Computed values

Q: What does OFR2 give for Ga4Al3P2As5 (Imm2, No. 44) (remark: doubtful: it includes the strain energy of another functional's geometry)?
A: The formation energy from the elements is -0.5 eV atom⁻¹.

Task: estimate the RPA@r2SCAN result for CO2 (P42/mnm, No. 136).
Answer: formation energy from the elements -1.4 eV atom⁻¹

Task: estimate the PET-MAD-S 1.6 (machine-learned potential) result for phi-AgIn2 (I4/mcm, No. 140) (under uniaxial strain of -1.5% in the [001] direction).
Answer: average volume per atom 22 Å³/atom
In experiments on unstrained AgIn2 (I4/mcm), the volume is 22.17 Å³/atom (diffraction).

Task: estimate the MACE-MPA-0 (machine-learned potential) result for Rb2NiCl5 (I4mm).
Answer: formation energy from the elements -1.4 eV atom⁻¹